| crystal | space group | system | experimental value | theory | remark | result |
|---|---|---|---|---|---|---|
| BST 50/50 (BaSrTi2O6) | R3m | - | Ba0.5Sr0.5TiO3 (alloy, Pm-3m): optical gap 3.96 eV (film) | HSE06 | - | calculated VBM–CBM gap 3.75 eV |
| GeSb2Se4 | R3m | two-dimensional (2D) nanosheet, 2 layers | - | r2SCAN+rVV10 | doubtful | work function Φ 4.53 eV |
| (11-20) Cd2SeTe surface | P3m1 | 4.4 Å film | - | r2SCAN | - | ⟨d_NN⟩ 2.633 angstrom; film thickness t from the outermost nuclear positions 2.998 angstrom; minimum nearest-neighbour distance 2.584 angstrom |
| (11-20) Pb2STe surface | R-3m | 4.4 Å film | - | r2SCAN | - | ⟨d_NN⟩ 2.795 angstrom; film thickness t from the outermost nuclear positions 2.225 angstrom; minimum nearest-neighbour distance 2.711 angstrom |
| tin monocarbide (SnC) | Pnnm | (001)-oriented surface, 7.1 Å film | - | PBEsol | - | density of states N(E) averaged over approximately E_F ± 0.2 eV 0.275 states/eV per atom |
| Au5CuSn6 | P-3m1 | - | - | SevenNet-l3i5 (machine-learned potential) | - | lowest q = 0 optical phonon frequency ν_opt (minus sign if imaginary) 21.69 cm-1 |
| (010) InAl3As4 surface | Cm | 8.2 Å film | - | HSE06@PBE | - | CBM depth below vacuum 3.86 eV |
| lutetium trifluoride (LuF3) | P-3m1 | (10-10)-oriented surface, 6.7 Å film | - | PET-OMat-S (machine-learned potential) | - | specific surface energy 0.31 J m-2 |
| (110) Ti2GaAl surface | Pmmm | 4.6 Å film | - | PBEsol | - | specific surface energy 1.89 J m-2 |
| CsCl-type YRh | - | - | formation enthalpy -152 kJ/mol | PBE | doubtful: it includes the strain energy of another functional's geometry | heat of formation -0.82 eV/atom |
| (0001) 4H hexagonal elemental silver surface | - | 16.9 Å film | - | PBE | - | ⟨d_NN⟩ 2.917 angstrom; film thickness t from the outermost nuclear positions 14.47 angstrom; minimum nearest-neighbour distance 2.917 angstrom |
| (111) bcc chromium metal surface | - | 11.4 Å film | bulk Cr (Im-3m): band gap 0 eV (a metal, no gap) | r2SCAN+rVV10 | - | calculated VBM–CBM gap 0.00 eV |
| orthorhombic tin(II) selenide | Pnma | two-dimensional (2D) nanosheet, 1 layer | - | optB88-vdW | doubtful | energy of cleavage 0.45 J m-2 |
| cubic SrF2 | Fm-3m | (111) surface, 6.6 Å film | - | PBEsol | - | CBM depth below vacuum 1.30 eV |
| (11-20) RbPb2AsBr2 surface | P-6m2 | 8.6 Å film | - | optB88-vdW | - | ionization potential (IP) 4.04 eV |
| (10-10) ScRuGe surface | P-62m | 17.8 Å film | - | PBEsol | doubtful: it includes the strain energy of another functional's geometry | specific surface energy 2.15 J m-2 |
| Cs2PdPt2Se4 | Fmmm | - | - | r2SCAN | - | a-axis lattice constant 6.734 angstrom; unit cell dimension b 11.17 angstrom; lattice parameter c 14.29 angstrom; ρ 6.661 g/cm³; ⟨d_NN⟩ 2.752 angstrom; minimum nearest-neighbour distance 2.474 angstrom |
| (11-20) InAlN2 surface | P3m1 | 8.3 Å film | - | HSE06@PBE | - | ionization potential (IP) 6.06 eV |
| rhombohedral germanium monoselenide | - | two-dimensional (2D) nanosheet, 3 layers | GeSe (Pnma): work function 5.27 eV (photoemission) | HSE06 | doubtful: the step to a band edge, which was taken from another method's bands, may not hold here | work function Φ 5.14 eV |
| SnSi3Ge4 | P3m1 | neutral germanium vacancy defect (VGe) (site 4 of 4), 32-atom cell, from the pure elements | - | LAK | doubtful: it includes the strain energy of another functional's geometry | defect formation enthalpy ΔH_f 3.78 eV |
| (110) body-centered cubic molybdenum surface | - | 15.5 Å film | Mo (Im-3m): mean surface energy 1.96 J/m² (solid at melting point) | spline MEAM (force field) | - | specific surface energy 2.62 J m-2 |
| (11-20) anti-CdCl2-type cesium monoxide surface | - | 8.2 Å film | - | r2SCAN | - | specific surface energy 0.21 J m-2 |
| (100) Pb6S3SeTe2 surface | C2/m | 6.6 Å film | - | r2SCAN | - | ionization potential (IP) 4.57 eV |
| Al6As5Sb | P3m1 | neutral As interstitial, 36-atom cell, from the pure elements | - | PET-OMat-S (machine-learned potential) | - | defect formation enthalpy ΔH_f 2.59 eV |
| TaNbN2 | Imm2 | neutral tantalum vacancy defect (VTa), 32-atom cell | - | r2SCAN | - | density of states N(E) averaged over approximately E_F ± 0.4 eV 0.184 states/eV per atom |
| HfSSe | C2/m | two-dimensional (2D) nanosheet, 3 layers | - | r2SCAN+rVV10 | - | ionization potential (IP) 6.17 eV |
| (110) Sc2CN surface | P4/mmm | 9.2 Å film | - | PET-MAD-S 1.6 (machine-learned potential) | - | specific surface energy 1.44 J m-2 |
| SnPtS3Se | Pm | vanadium incorporated on the tin sublattice, 1 in 4 | - | PBE+D3(BJ) | - | a-axis lattice constant 5.219 angstrom; unit cell dimension b 3.662 angstrom; lattice parameter c 6.282 angstrom; average distance from the dopant site to its 6 nearest neighbors 2.433 angstrom; relative change in mean atomic volume -3.845 % |
| TiPtSi2 | Pm | gold incorporated on the platinum sublattice (AuPt) (site 2 of 4), 1 in 8 | - | PBE | - | density of states N(E) averaged over approximately E_F ± 0.4 eV 0.575 states/eV per atom |
| (100) VWN2 surface | Imm2 | 7.1 Å film | - | PBE | - | work function Φ 4.49 eV |
| (010) AuCuSn2 surface | Pnnm | 7.2 Å film | - | LDA | - | ⟨d_NN⟩ 2.617 angstrom; film thickness t from the outermost nuclear positions 5.446 angstrom; minimum nearest-neighbour distance 2.590 angstrom |
| (10-10) NiFe surface | R-3m | 5.0 Å film | - | LDA | doubtful: it includes the strain energy of another functional's geometry | specific surface energy 3.19 J m-2 |